{"formula": "monoclinic CuInTe2", "sg": "C2/m, no. 12", "case": "+1% equibiaxial strain in (100), other strain components zero", "xc": "LDA (VWN)", "density of states within about 0.2 eV of the Fermi energy [states/eV per atom]": 0.676, "average Fermi velocity [10⁵ m/s]": 5.680}
{"formula": "cubic perovskite SrNbO3", "sg": "Pm-3m, no. 221", "case": "-2.25% equibiaxial strain in (001), other strain components zero", "xc": "r2SCAN", "remark": "doubtful", "density of states within about 0.2 eV of the Fermi energy [states/eV per atom]": 0.231}
{"formula": "MgZn2PSb", "sg": "P4mm", "xc": "LDA", "density of states within about 0.2 eV of the Fermi energy [states/eV per atom]": 0.290}
{"formula": "hexagonal NiCu", "sg": "P-6m2, no. 187", "xc": "revPBE", "remark": "doubtful", "density of states within about 0.2 eV of the Fermi energy [states/eV per atom]": 0.812, "spin polarisation near the Fermi level [%]": -24.19}
{"formula": "monoclinic Ag3Cu3In2", "sg": "Pm, no. 6", "xc": "LDA", "density of states within about 0.2 eV of the Fermi energy [states/eV per atom]": 0.303}
{"formula": "fluorite-type PtGa2", "sg": "Fm-3m", "xc": "PBEsol", "density of states within about 0.2 eV of the Fermi energy [states/eV per atom]": 0.375, "average Fermi velocity [10⁵ m/s]": 10.72}
{"formula": "LaAgCu", "sg": "P-6m2", "case": "+2.25% shear strain between [1-100] and [11-20]", "xc": "revPBE", "density of states within about 0.2 eV of the Fermi energy [states/eV per atom]": 0.712, "average Fermi velocity [10⁵ m/s]": 4.748}
{"formula": "hexagonal MnRuAs", "sg": "P-62m, no. 189", "case": "(0001) plane strained biaxially by -1.5%", "xc": "LAK", "density of states within about 0.2 eV of the Fermi energy [states/eV per atom]": 0.238, "spin polarisation near the Fermi level [%]": -36.32, "largest on-site spin moment [μB]": 3.985, "E(ε) − E(0) [meV/atom]": 6.064, "average in-plane normal stress (+ tensile, − compressive) [GPa]": -4.385}
{"formula": "KLaNb2O6", "sg": "P4/mmm", "xc": "PBEsol", "density of states within about 0.2 eV of the Fermi energy [states/eV per atom]": 0.287}
{"formula": "trigonal ordered Ba0.5Ca0.5Si2", "sg": "P-3m1, no. 164", "xc": "PBEsol", "density of states within about 0.2 eV of the Fermi energy [states/eV per atom]": 0.282}
{"formula": "orthorhombic Ni3Cu3Sn2", "sg": "Pmm2, no. 25", "xc": "PBE", "density of states within about 0.2 eV of the Fermi energy [states/eV per atom]": 0.502}
{"formula": "fcc Cu", "xc": "optB88-vdW", "density of states within about 0.2 eV of the Fermi energy [states/eV per atom]": 0.287, "average Fermi velocity [10⁵ m/s]": 11.49, "orientationally averaged unscreened plasma frequency [eV]": 9.231, "orientation-averaged ρλ product [10⁻¹⁶ Ω m²]": 6.684, "experiment": "plasma energy = 8.8 eV (Drude fit to optical data)"}
{"formula": "orthorhombic ordered TiSi0.5Ge0.5", "sg": "Pmmm, no. 47", "case": "(001) plane strained biaxially by +3%", "xc": "PBEsol+SOC", "density of states within about 0.2 eV of the Fermi energy [states/eV per atom]": 0.569, "average Fermi velocity [10⁵ m/s]": 4.295}
{"formula": "monoclinic Ti2CoCu", "sg": "P21/m, no. 11", "xc": "AM05", "density of states within about 0.2 eV of the Fermi energy [states/eV per atom]": 1.010}
{"formula": "tetragonal NbCrC", "sg": "P4/nmm, no. 129", "xc": "LDA", "density of states within about 0.2 eV of the Fermi energy [states/eV per atom]": 0.565}
{"formula": "Au3InSb", "sg": "P2/m", "xc": "PBE", "density of states within about 0.2 eV of the Fermi energy [states/eV per atom]": 0.350}
{"formula": "cubic TaNi", "sg": "Pm-3m, no. 221", "case": "same cell size and shape as TaRu", "xc": "r2SCAN", "density of states within about 0.2 eV of the Fermi energy [states/eV per atom]": 0.931, "average Fermi velocity [10⁵ m/s]": 3.467, "spin polarisation near the Fermi level [%]": -34.02, "largest on-site spin moment [μB]": 0.458}
{"formula": "beta-MoGe2", "sg": "I4/mmm", "case": "+1% biaxial strain in the (001) plane, other dimensions held", "xc": "r2SCAN+rVV10", "density of states within about 0.2 eV of the Fermi energy [states/eV per atom]": 0.177, "average Fermi velocity [10⁵ m/s]": 3.948}
{"formula": "trigonal Ge2ScGaTe5", "sg": "P3m1, no. 156", "xc": "PBEsol", "density of states within about 0.2 eV of the Fermi energy [states/eV per atom]": 0.399}
{"formula": "CoPdNi", "sg": "P3m1", "case": "-1% biaxial strain in the (11-20) plane", "xc": "PBE", "density of states within about 0.2 eV of the Fermi energy [states/eV per atom]": 1.261, "average Fermi velocity [10⁵ m/s]": 2.916, "spin polarisation near the Fermi level [%]": -73.22, "largest on-site spin moment [μB]": 1.856, "E(ε) − E(0) [meV/atom]": 2.823, "average in-plane normal stress (+ tensile, − compressive) [GPa]": -3.469}
{"formula": "L10 PdZn", "sg": "P4/mmm, no. 123", "case": "ε_[001] = +0.8%, uniaxial", "xc": "PBEsol", "density of states within about 0.2 eV of the Fermi energy [states/eV per atom]": 0.210, "average Fermi velocity [10⁵ m/s]": 11.55, "E(ε) − E(0) [meV/atom]": 0.128, "uniaxial stress (+ tensile, − compressive) [GPa]": 0.593}
{"formula": "trigonal HfTa2C3", "sg": "P-3m1, no. 164", "case": "(0001) plane strained biaxially by -1.2%", "xc": "PBE", "density of states within about 0.2 eV of the Fermi energy [states/eV per atom]": 0.281, "E(ε) − E(0) [meV/atom]": 6.849, "average in-plane normal stress (+ tensile, − compressive) [GPa]": -7.408}
{"formula": "Cd2SeTe", "sg": "R-3m", "xc": "PBE", "density of states within about 0.2 eV of the Fermi energy [states/eV per atom]": 0.324, "average Fermi velocity [10⁵ m/s]": 4.316}
{"formula": "trigonal TiNbAlC", "sg": "P-3m1, no. 164", "xc": "PBE", "density of states within about 0.2 eV of the Fermi energy [states/eV per atom]": 0.314}
{"formula": "YIn2GaN4", "sg": "Pmm2", "xc": "PBEsol", "remark": "doubtful", "density of states within about 0.2 eV of the Fermi energy [states/eV per atom]": 0.066}
{"formula": "GeSb2S4", "case": "ultrathin sheet, same cell size and shape as GeSb2Se4", "xc": "LDA (VWN)", "remark": "doubtful", "density of states within about 0.2 eV of the Fermi energy [states/eV per atom]": 0.146}
{"formula": "cubic SrFeO3", "sg": "Pm-3m, no. 221", "case": "same cell size and shape as BaFeO3", "xc": "PW91", "density of states within about 0.2 eV of the Fermi energy [states/eV per atom]": 0.216, "spin polarisation near the Fermi level [%]": -15.42, "largest on-site spin moment [μB]": 2.962, "experiment": "unstrained SrFeO3 (cubic perovskite, Pm-3m): ordered moment = 2.7 μB (for Fe, 77 K, stoichiometric, helical order)"}
{"formula": "orthorhombic BiVN2F2", "sg": "Cmmm, no. 65", "case": "+4.5% shear, axes [001] and [100]", "xc": "LDA", "density of states within about 0.2 eV of the Fermi energy [states/eV per atom]": 0.461, "spin polarisation near the Fermi level [%]": 41.15, "largest on-site spin moment [μB]": 0.947, "E(ε) − E(0) [meV/atom]": 6.589, "shear stress τ [GPa]": 3.532}
{"formula": "monoclinic Ru2Rh", "sg": "C2/c, no. 15", "xc": "PBEsol", "density of states within about 0.2 eV of the Fermi energy [states/eV per atom]": 0.872}
{"formula": "orthorhombic ordered TiGa0.5Al0.5", "sg": "Pmmm, no. 47", "case": "(001) plane strained biaxially by +1%", "xc": "PBE", "density of states within about 0.2 eV of the Fermi energy [states/eV per atom]": 0.848, "E(ε) − E(0) [meV/atom]": 1.805, "average in-plane normal stress (+ tensile, − compressive) [GPa]": 2.160}
{"formula": "TaMoS4", "sg": "Pm", "case": "+2.4% biaxial strain in the (001) plane, other dimensions held", "xc": "PBE+D3(BJ)", "density of states within about 0.2 eV of the Fermi energy [states/eV per atom]": 0.426, "E(ε) − E(0) [meV/atom]": 15.65, "average in-plane normal stress (+ tensile, − compressive) [GPa]": 5.888}
{"formula": "rock salt LuSe", "xc": "r2SCAN", "density of states within about 0.2 eV of the Fermi energy [states/eV per atom]": 0.452, "average Fermi velocity [10⁵ m/s]": 9.065}